First-principles data

Q: What does DFT-r2SCAN give for ordered Sc₀.₅Ga₀.₅N in P4/mmm (at 3 GPa)?
A: The V/N is 10 Å³/atom.

Q: What does DFT-r2SCAN give for ZrNb₂N₃ in Immm ((001) in-plane biaxial strain of -2%)?
A: The V/N is 11 Å³/atom.

Q: What does r²SCAN+D3(BJ) give for gamma-InSe?
A: The V/N is 30 Å³/atom.

Task: estimate the CHGNet 0.3.0 (machine-learned potential) result for ordered Sr₀.₅Ca₀.₅O in R3̄m (at 6 GPa).
Answer: V/N 15 Å³/atom

Task: estimate the PET-MAD-S 1.6 (machine-learned potential) result for CuCo₂GaO₄ in C2/m ((100) in-plane biaxial strain of +1.6%).
Answer: V/N 10 Å³/atom

Task: estimate the DFT-PBE result for SiO₂ in C2/c ((001) in-plane biaxial strain of -0.75%).
Answer: V/N 15 Å³/atom
In experiments on unstrained SiO2 (C2/c), the volume is 17.22 Å³/atom (diffraction).

Task: estimate the PET-OMat-S (machine-learned potential) result for O3-NaScO₂ ((0001) in-plane biaxial strain of +1.5%).
Answer: V/N 12 Å³/atom
Experimentally, unstrained NaScO2 (R-3m) has a volume of 11.77 Å³/atom (diffraction).

Task: estimate the SevenNet-l3i5 (machine-learned potential) result for ordered Ta₀.₅Nb₀.₅As₀.₅P₀.₅ in Cm.
Answer: V/N 17 Å³/atom